Computed values

ZrAg3Si (space group I4mm, No. 107); r2SCAN; V/N 18.9 Å³/atom
delafossite copper tantalum nitride; B3LYP; V/N 12.8 Å³/atom [expt.: volume = 12.38 Å³/atom (293 K, diffraction)]
Cu2HgSiTe4 (space group Pmn21), no spin; r²SCAN+rVV10; V/N 27.6 Å³/atom
MnZn2 (space group I4/mmm, No. 139); r2SCAN; V/N 14.2 Å³/atom
ZnGe2P2 (space group P1); r²SCAN+rVV10; V/N 20.3 Å³/atom
Rb2N2Cl (space group Pmmm, No. 47); r2SCAN; V/N 29.0 Å³/atom
GdNbSiN4 (space group Cmcm, No. 63); r2SCAN; V/N 11.0 Å³/atom
TaMoFe4 (space group F-43m, No. 216); r2SCAN; V/N 13.2 Å³/atom
Ga3Se4 (space group Pnma, No. 62); r²SCAN+rVV10; V/N 25.5 Å³/atom
Ti2MnGe (space group F-43m, No. 216); r2SCAN; V/N 14.9 Å³/atom
diboron trioxide (space group Pbcn, No. 60); r²SCAN0; V/N 7.3 Å³/atom [expt.: B2O3 (P3121): volume = 9.05 Å³/atom (diffraction)]
MgCr(CO3)2 (space group P-1); r²SCAN+U+rVV10; V/N 12.1 Å³/atom